| formula | symmetry | case | method | remark | result | experiment |
|---|---|---|---|---|---|---|
| monoclinic sodium manganese oxide Na2MnO3 | C2/m | - | optB86b-vdW | not the ground state | largest spin moment on one atom 2.742 μB | - |
| monoclinic Ta-V-Mn compound Ta2VMn | P2/m | under biaxial strain of +2% in the (001) plane | DFT-PBE | - | lattice constant a 2.887 Å; lattice constant b 4.288 Å; lattice constant c 5.125 Å; density 12.46 g/cm³; mean distance to the nearest neighbour 2.655 Å; shortest distance from Mn to its first shell of neighbours 2.645 Å | - |
| cubic Cs2GeCl6 | Fm-3m | under biaxial strain of -2.25% in the (001) plane | PBE0@PBE | - | calculated smallest direct gap 4.134 eV | - |
| hexagonal Pb2CGe | P-6m2 | - | DFT (r2SCAN) | doubtful: the k-mesh, or the interpolation on it, may be too coarse | density of states within about 0.2 eV of the Fermi level 0.819 states/eV per atom; mean Fermi velocity 4.637 10⁵ m/s | - |
| orthorhombic PbSi4CGe4 | Imm2 | - | MACE-MPA-0 (machine-learned potential) | - | volume 21.0 Å³ per atom | - |
| tetragonal Lu-Ag compound LuAg2 | I4/mmm | using the ScAg2 cell parameters | DFT-PBEsol | - | density of states within about 0.2 eV of the Fermi level 0.321 states/eV per atom; mean Fermi velocity 6.720 10⁵ m/s; Drude plasma energy (mean over directions) 5.072 eV; Drude plasma energy (in the basal plane) 5.318 eV; Drude plasma energy (along c) 4.542 eV; resistivity times mean free path, ρλ (mean over directions) 15.05 10⁻¹⁶ Ω m² | - |
| CdHgBr4 | - | sheet | hybrid DFT (HSE06) | - | ionization energy 7.90 eV | - |
| trigonal Al3P2Sb | P3m1 | - | DFT-PBEsol | - | shear modulus (Hill average) 37.24 GPa; Young's modulus (Hill average) 95.15 GPa; elastic constant C11 126.1 GPa; elastic constant C12 45.31 GPa; elastic constant C13 39.22 GPa; elastic constant C33 142.9 GPa | - |
| trigonal Ta4OSe7 | P3m1 | - | DFT (LDA) | - | volume 19.5 Å³ per atom | - |
| rhombohedral ordered Ge0.6Si0.4 | R3m | (0001) biaxial strain, ε_∥ = -2.4%, ε_⊥ = 0 | PET-OMAD-S (machine-learned potential) | - | energy relative to the unstrained cell 14.99 meV/atom; mean in-plane stress, positive in tension -4.928 GPa | - |
| Sc2I3Br3 | R3 | - | vdW-DF-cx | - | lowest optical phonon at the zone centre (negative if imaginary) 51.02 cm⁻¹ | - |
| Li2SbNbO6 | R-3 | - | DFT-PBEsol | - | volume 10.5 Å³ per atom | - |
| BN | - | 2D form | DFT-PBE | - | electron affinity 1.13 eV | - |
| Pb2AlNbO6 | P4/mmm | +1% uniaxial strain along [110] | DFT-PBE | - | volume 12.6 Å³ per atom | - |
| trigonal LiPO2 | P3m1 | - | PBE+rVV10L | - | calculated smallest direct gap 2.211 eV | - |
| Li2BiNbO6 | R-3 | +1% biaxial strain in the (0001) plane | DFT-PBE | - | strain normal to the (0001) plane -0.893 % | - |
| hafnium oxide HfO2 | - | 2D form | DFT-PBEsol | - | ionization energy 7.96 eV | - |
| WSeTe | - | sheet | HSE06@PBE | doubtful | electron affinity 3.51 eV | - |
| Fe6TeSe5 | R3 | - | DFT (r2SCAN) | - | largest spin moment on one atom 3.209 μB | - |
| hexagonal Ba-Pd compound BaPd5 | P6/mmm | using the CaPd5 cell parameters | DFT-PBEsol | - | bulk modulus 169 GPa | - |
| M'-YTaO4 | P2/c | +2% uniaxial strain along [010] | PET-OMat-S (machine-learned potential) | - | energy relative to the unstrained cell 1.424 meV/atom; uniaxial stress, positive in tension 1.664 GPa | - |
| cubic ordered Al0.25Ga0.75P | P-43m | under biaxial strain of +2.4% in the (001) plane | DFT-PBEsol | - | hole mass (harmonic mean over directions) 0.229 m_e; energy relative to the unstrained cell 9.253 meV/atom; mean in-plane stress, positive in tension 3.054 GPa | - |
| monoclinic ordered AlP0.75As0.25 | Pm | - | DFT-PBEsol | - | lowest optical phonon at the zone centre (negative if imaginary) 79.86 cm⁻¹; mean electronic relative permittivity 8.714; long-wavelength refractive index (mean over directions) 2.952 | - |
| orthorhombic Cr-Fe-Sn compound Cr3Fe3Sn2 | Amm2 | - | r2SCAN+rVV10 | doubtful | density of states within about 0.2 eV of the Fermi level 0.574 states/eV per atom; spin polarisation near the Fermi level 13.76 %; largest spin moment on one atom 2.549 μB | - |
| NbNO | I41md | +3% biaxial strain in the (001) plane | HSE06@PBE | - | calculated smallest direct gap 2.698 eV | NbNO (P21/c): optical gap 2.1 eV (at an unstated temperature, on a film) |
| rhombohedral AlBN2 | R3m | uniaxially strained by +0.5% along [0001] | DFT-PBEsol | - | electron effective mass 0.42 electron masses | - |
| stannite ZnCu2GeSe4 | I-42m | under biaxial strain of +1% in the (001) plane | DFT (LDA) | - | volume 20.9 Å³ per atom | unstrained ZnCu2GeSe4 (I-42m): volume 21.73 Å³/atom (diffraction) |
| orthorhombic lead titanium tin oxide Pb2TiSnO6 | Pmm2 | - | SevenNet-l3i5 (machine-learned potential) | - | lowest optical phonon at the zone centre (negative if imaginary) -65.40 cm⁻¹ | - |
| MoGeSi | I4mm | +1.5% uniaxial strain along [110] | DFT-PBE | - | lattice constant a 3.300 Å; lattice constant c 8.064 Å; density 7.437 g/cm³; mean distance to the nearest neighbour 2.631 Å; shortest distance from Mo to its first shell of neighbours 2.640 Å; longest distance from Mo to its first shell of neighbours 2.763 Å | - |
| cubic Al-W-Co compound AlWCo4 | F-43m | - | PET-OMat-S (machine-learned potential) | - | volume 11.8 Å³ per atom | - |
| tetragonal ordered Hf0.5Zr0.5GeO4 | I-4 | under biaxial strain of +1.5% in the (100) plane | DFT-PBEsol | - | energy relative to the unstrained cell 5.305 meV/atom; mean in-plane stress, positive in tension 5.359 GPa | - |
| hexagonal ordered Si0.5Ge0.5 | P63/mmc | +2.4% axial strain along [11-20] at fixed cross-section | Tersoff (force field) | - | lowest optical phonon at the zone centre (negative if imaginary) 75.55 cm⁻¹ | - |